Calculated properties

1. Hf3ZrSSe7 (P3m1): r²SCAN+D3(BJ) calculated largest gap near EF 0.653 eV, calculated electronic gap between occupied and empty levels 0.653 eV
2. CdZn3O4 (I-42m), Sb substituting for Cd, 1 in 4: HSE06 calculated largest gap near EF 1.287 eV, calculated electronic gap between occupied and empty levels 0.000 eV [measured: CdZn3O4 (alloy, P63mc): band gap = 2.46 eV (film, near-band-edge luminescence)]
3. Cd₄MgS₂Te₃ (R3m): HSE06 calculated largest gap near EF 0.972 eV, calculated electronic gap between occupied and empty levels 0.972 eV
4. Mg₃Se₄Te₄Zn₅ (Pm), neutral missing Te atom (site 2 of 4), 32 atoms per supercell: GW (G₀W₀@PBEsol) calculated largest gap near EF 1.985 eV, calculated electronic gap between occupied and empty levels 1.985 eV
5. WMo3S6Se2 (Imm2), neutral S-on-Se antisite, 24-atom cell: evGW@r²SCAN calculated largest gap near EF 1.297 eV, calculated electronic gap between occupied and empty levels 1.297 eV
6. As₂Ga₂InP (Cm): HISS calculated largest gap near EF 1.561 eV, calculated electronic gap between occupied and empty levels 1.561 eV
7. ordered ZnS₀.₈₇₅Se₀.₁₂₅ (P4̄m2): HSE12 calculated largest gap near EF 3.466 eV, calculated electronic gap between occupied and empty levels 3.466 eV
8. Cd₂SeTe₃Zn₂ (C2), I on the Te site (site 1 of 2), 1/12 substitution: HSE06 calculated largest gap near EF 1.626 eV, calculated electronic gap between occupied and empty levels 0.000 eV
9. cesium scandium cadmium chloride (CsScCdCl₆) (P312), neutral Cd interstitial, 27 atoms per supercell: HISS calculated largest gap near EF 3.018 eV, calculated electronic gap between occupied and empty levels 2.770 eV
10. Al₄Ga₄NP₇ (P1): LAK calculated largest gap near EF 0.907 eV, calculated electronic gap between occupied and empty levels 0.907 eV
11. potassium tin zirconium selenide (K₂SnZrSe₄) (P2/m): SOGGA11-X (remark: doubtful) calculated largest gap near EF 2.002 eV, calculated electronic gap between occupied and empty levels 2.002 eV
12. sodium yttrium pyrophosphate (NaYP₂O₇) (P2₁), Ge on the P site (site 1 of 2), 1/8 substitution: HSE06 calculated largest gap near EF 4.866 eV, calculated electronic gap between occupied and empty levels 1.860 eV, total spin magnetic moment of the cell 1 μ_B, largest atomic spin magnetic moment 0.688 μ_B
13. ordered In₀.₂₅Al₀.₇₅P (P4̄m2): r²SCAN+SOC calculated largest gap near EF 1.834 eV, calculated electronic gap between occupied and empty levels 1.834 eV
14. hexagonal perovskite Ba₅O₁₅Ta₄, H on the O site (site 3 of 3), 1/15 substitution: r2SCAN (remark: doubtful: the moment doesn't fit the electron count, so bands are partly filled on this k-mesh) calculated largest gap near EF 3.183 eV, calculated electronic gap between occupied and empty levels 0.000 eV [measured: undoped Ba5O15Ta4 (hexagonal layered perovskite, P-3m1): optical gap = 3.97 eV (powder, 298 K, UV-vis diffuse reflectance)]
15. wadsleyite-type zinc silicate, Mn on the Si site, 1/4 substitution: HISS (remark: doubtful) calculated largest gap near EF 3.070 eV [measured: undoped Zn2SiO4 (willemite, R-3): band gap = 5.4 eV]
16. Mg₂O₆SbSc (R3), neutral missing Sc atom, 40 atoms per supercell: DD-RSH-CAM (remark: doubtful) calculated largest gap near EF 4.356 eV
17. Cd₃MgSe₂Te₂ (Cmm2), Au on the Cd site (site 1 of 2), 1/12 substitution: HSE06 calculated largest gap near EF 1.189 eV, calculated electronic gap between occupied and empty levels 0.000 eV
18. Pb₂S₃SeSn₂ (Pm): B1WC (remark: doubtful) calculated largest gap near EF 0.346 eV, calculated electronic gap between occupied and empty levels 0.346 eV
19. magnesium hafnium tin oxide (Mg₂HfSnO₆) (R3): HSE06 calculated largest gap near EF 5.686 eV, calculated electronic gap between occupied and empty levels 5.686 eV
20. Pb₆SSe₂Te₃ (P3m1), Ga on the Pb site (site 1 of 6), 1/18 substitution: r²SCAN+rVV10 (remark: doubtful: a missing or small moment may come from starting with too little spin, or none) calculated largest gap near EF 0.368 eV, calculated electronic gap between occupied and empty levels 0.000 eV
21. BaBiO₆SbSr (R3), Pb on the Bi site, 1/4 substitution: HSE06 (remark: doubtful: a hybrid seldom loses a moment, so this one has probably kept a false state from its start) calculated largest gap near EF 1.949 eV, calculated electronic gap between occupied and empty levels 0.000 eV, total spin magnetic moment of the cell 0.000 μ_B, largest atomic spin magnetic moment 0.000 μ_B
22. O₃SiSn (R3̄): HSE06 calculated largest gap near EF 3.095 eV, calculated electronic gap between occupied and empty levels 3.095 eV
23. Hg3ZrS2Cl6 (P21/c), Cd substituting for Hg (site 1 of 2), 1 in 6: revM06 calculated largest gap near EF 5.635 eV, calculated electronic gap between occupied and empty levels 5.635 eV
24. ordered WSe₁.₂₅Te₀.₇₅ (P3m1): B3LYP calculated largest gap near EF 0.797 eV, calculated electronic gap between occupied and empty levels 0.797 eV